First-principles data

## K2AgAs in Cmcm
r2SCAN+SOC results
V/N: 29.7 Å³/atom
experiment: K2AgAs (C2221): volume = 29.86 Å³/atom (diffraction)

## PbMg4Te3Se2 in C2/m
PBEsol results
enthalpy of formation: -0.85 eV per atom

## PdTa in P4/nmm, #129
HSE06 results
electronic DOS in a window of about ±0.2 eV centered on the Fermi energy: 0.359 states/eV per atom
average Fermi velocity: 6.082 10⁵ m/s

## zinc blende gallium nitride in F-43m, #216, +1.5% [110]/[001] shear strain
PBEsol+D3(BJ) results
lowest q = 0 optical phonon frequency ν_opt (minus sign if imaginary): 547.3 cm^-1
⟨ε_∞⟩: 5.912
mean long-wavelength refractive index: 2.431
experiment: unstrained GaN (zinc blende, F-43m): electronic permittivity = 5.35 (single crystal, 300 K); unstrained GaN (zincblende, F-43m): refractive index = 2.3 (at 1550 nm)

## VMo in Pm-3m
rSCAN results
V/N: 14.3 Å³/atom

## ordered Cs1.5Rb0.5Te in P-4m2, #115, (001) in-plane biaxial strain of -1.5%
r2SCAN+D3(BJ) results
strain energy: 1.434 meV atom⁻¹
average in-plane stress (tensile positive): -0.271 GPa

## AgLiY2Sr2Se6 in Amm2, #38
MACE-MPA-0 (machine-learned potential) results
V/N: 25.8 Å³/atom

## TlAsSe2 in R3m, #160
r²SCAN results
m_h* (harmonic average over directions): 0.683 mₑ

## Al4N3P in Cm, #8
LDA results
m_h* (harmonic average over directions): 0.379 mₑ

## GaAl3AsBi3 in P3m1, on the lattice of GaAl3AsSb3
PBEsol results
electronic DOS in a window of about ±0.2 eV centered on the Fermi energy: 0.071 states/eV per atom

## Sc3S4 in C2/m, #12
HSE12s results
theoretical E_g: 0.00 eV

## HfBiFeCaO6 in R3, #146
r2SCAN+rVV10 results
remark: not the ground state
effective mass of electrons: 2.89 mₑ

## Cd2TaAlB8 in P6/mmm
rev-vdW-DF2 results
enthalpy of formation: 0.01 eV per atom

## PbZnSe2 in Pmn21, on the lattice of HgZnSe2
TASK results
remark: doubtful: a control may not isolate what it is meant to, or may not be quite as described
theoretical minimum vertical band gap: 1.835 eV

## V6CN5 in Amm2, #38
N12 results
enthalpy of formation: -0.80 eV per atom

## ordered ZnS0.75Se0.25 in P-4m2, #115, under 16 GPa
DD-r2SCANH+SOC results
theoretical E_g: 3.98 eV

## antiperovskite SnSr3O in Pm-3m, #221, -1.6% [001] uniaxial strain
optPBE-vdW results
lowest q = 0 optical phonon frequency ν_opt (minus sign if imaginary): 80.17 cm^-1

## HfScY in I4mm, #107
SevenNet-l3i5 (machine-learned potential) results
elastic constant C44: 19.13 GPa
polycrystalline Poisson's ratio ν (Hill average): 0.391
longitudinal sound velocity v_l (polycrystalline): 3.660 km/s
shear sound speed (polycrystalline): 1.551 km/s
Debye temperature from elastic wave velocities: 176.4 K

## ZnAl2SnO6 in P-3m1, on the lattice of CdAl2SnO6
HSEsol results
theoretical E_g: 0.44 eV

## Sn2TlPtBa in Imm2, #44
r2SCAN+SOC results
electronic DOS in a window of about ±0.2 eV centered on the Fermi energy: 0.422 states/eV per atom

## Cd8S3SeTe4 in P3m1
r²SCAN results
remark: without LO-TO splitting
top zone-centre optical mode: 283 cm^-1

## TeSbBr in P3m1, #156, in the TeAsBr lattice
PET-OMat-S+D3(BJ) (machine-learned potential) results
remark: without LO-TO splitting
top zone-centre optical mode: 215 cm^-1

## PbAlP in P3m1, #156
PBEsol results
remark: without LO-TO splitting
top zone-centre optical mode: 454 cm^-1

## yttrium sulfide in Fddd, #70
r²SCAN results
static relative permittivity: 14.1

## ordered CuGa2AsSe0.5S1.5 in C2, #5
r²SCAN results
m_h* (harmonic average over directions): 0.229 mₑ
maximum zone-centre phonon frequency ω_max of the modelled cell: 339.1 cm^-1
ΔH_mix relative to CuGa2AsSe2 (I-4m2) and CuGa2AsS2 (I-4m2): 0.749 meV atom⁻¹

## LaH2Br in R-3m, #166, under 1.5 GPa
rVV10 results
theoretical E_g: 2.35 eV

## ordered FrNaTe0.75Se0.25 in I4mm, #107, +2% [110] uniaxial strain
PBEsol results
remark: without LO-TO splitting
top zone-centre optical mode: 182 cm^-1

## CoMg2Sr3O6 in C2, #5
rev-vdW-DF2 results
remark: doubtful: it includes the strain energy of another functional's geometry
ΔH_mix relative to SrMgO2 (P3121) and SrCoO2 (P3121): 10.00 meV atom⁻¹

## Ga2Se2Te in R-3m, #166, (0001) in-plane biaxial strain of -0.5%
HSE06 results
electronic DOS in a window of about ±0.2 eV centered on the Fermi energy: 0.197 states/eV per atom

## Zn3AuPt2 in P4/mmm, #123
LDA results
electronic DOS in a window of about ±0.2 eV centered on the Fermi energy: 0.266 states/eV per atom

## TiRuGa in P-62m
r²SCAN results
enthalpy of formation: -0.62 eV per atom

## AlB3P4 in R3m, #160
r²SCAN results
remark: without LO-TO splitting
top zone-centre optical mode: 784 cm^-1